Crystal	Symmetry	System	Method	Remark	Result	expt.
Cu2SiSe3	Imm2	at 2 GPa	DFT (PBEsol)	-	lowest optical phonon at the zone centre (negative if imaginary) 48.17 cm⁻¹	-
KSrAs	F-43m	-	MS2	-	formation energy -0.78 eV per atom	-
Zn2CaO3	#71	-	rigid-ion Morse (force field)	-	lowest optical phonon at the zone centre (negative if imaginary) -52.23 cm⁻¹	-
ScInO2	#166	-	DFT-LDA	-	lowest optical phonon at the zone centre (negative if imaginary) 95.44 cm⁻¹	-
TiTaMo2O6	R3	-	DFT (PBEsol)	without LO-TO splitting	highest zone-center phonon frequency 616 cm⁻¹	-
YHfN2	R-3m	-	PET-OMat-S (machine-learned potential)	-	shear modulus (Hill average) 144.8 GPa; Young's modulus (Hill average) 350.5 GPa; elastic constant C11 386.9 GPa; elastic constant C12 103.3 GPa; elastic constant C13 114.4 GPa; elastic constant C33 377.8 GPa	-
MgBe3SeTe3	#160	-2.4% uniaxial strain along [0001], other dimensions held	GFN1-xTB (tight binding)	without LO-TO splitting	highest zone-center phonon frequency 677 cm⁻¹	-
ZrMgK2S4	#10	-	PET-MAD-S 1.6 (machine-learned potential)	-	bulk modulus 51 GPa	-
NiNdSi3	#107	-	HSE06 hybrid DFT	-	volume 16.3 Å³ per atom	-
MgSc2Cu	P4/mmm	-	HSE03+SOC	-	calculated band gap 0.00 eV	-
PbCa2	#225	-	r2SCAN+D3(BJ)	-	calculated smallest direct gap 1.001 eV	PbCa2 (Pnma): band gap = 0.46 eV (temperature dependence of resistivity)
Cu3Ir4	#146	-	DFT (PBEsol)	-	formation energy 0.13 eV per atom	-
CoPd7	I4/mmm	-	r2SCAN meta-GGA	-	density of states within about 0.2 eV of the Fermi level 1.084 states/eV per atom; spin polarisation near the Fermi level -46.08 %; largest spin moment on one atom 2.365 μB	-
Sr2MgN6C6O6	R-3	-	DFT (PBEsol)	-	mean electron effective mass 1.79 electron masses	-
YCo2BSi	I4mm	on the lattice of ScCo2BSi	r2SCAN+rVV10	-	density of states within about 0.2 eV of the Fermi level 0.344 states/eV per atom	-
chalcopyrite GaCuSe2	#122	-	PBEsol+U	-	volume 21.5 Å³ per atom	volume = 21.76 Å³/atom (293 K, diffraction)
InMg3Ge8	#166	-	HSE06 hybrid DFT	-	calculated band gap 0.00 eV	-
BaSr3Mg2As4	Cm	-	r2SCAN meta-GGA	-	hole mass (harmonic mean over directions) 0.483 m_e	-
Zn2K3F7	#139	-	r2SCAN+D3(BJ)-ATM	-	formation energy -2.88 eV per atom	-
Ag2CdSc	#99	-	TM	-	volume 18.9 Å³ per atom	-
ordered PbS0.5Se0.25Te0.25	#99	-	SCAN+rVV10	-	formation energy -0.51 eV per atom	-
CdMgSSe	R3m	-1.5% biaxial strain in the (0001) plane	DFT-LDA	-	volume 24.2 Å³ per atom	-
PbSn3Si2	#44	-	WC	-	calculated band gap 0.00 eV	-
ordered Ba0.5Sr0.5AuP	#44	-	M06-HF	-	calculated band gap 3.21 eV	-
AuZr2As4	#115	-	HSE06 hybrid DFT	-	density of states within about 0.2 eV of the Fermi level 0.174 states/eV per atom	-
CdBaOS	#186	-	HSE06 hybrid DFT	-	calculated band gap 3.05 eV	-
BSeF	R3m	-	PET-MAD-S 1.6+D3(BJ) (machine-learned potential)	-	elastic constant C44 7.04 GPa; Poisson's ratio (Hill average) 0.202	-
Cd2SnTe3	#40	-	r2SCAN meta-GGA	-	volume 29.3 Å³ per atom	-
SrAg2Au2	I4/mmm	-	PET-MAD-S 1.6 (machine-learned potential)	-	bulk modulus 66 GPa	-
CoCrSe2	#162	-	DFT (PBEsol)	doubtful	elastic constant C13 74.14 GPa; elastic constant C33 143.9 GPa; elastic constant C44 46.14 GPa; largest spin moment on one atom 2.996 μB; Poisson's ratio (Hill average) 0.329; longitudinal speed of sound in a polycrystal 4.555 km/s	-
P3Cl	#36	-	HSE06+D3(BJ)	doubtful	formation energy 0.14 eV per atom	-
PbSrCl4	#166	1 + 1 superlattice	DFT-LDA	-	mean electron effective mass 0.71 electron masses	-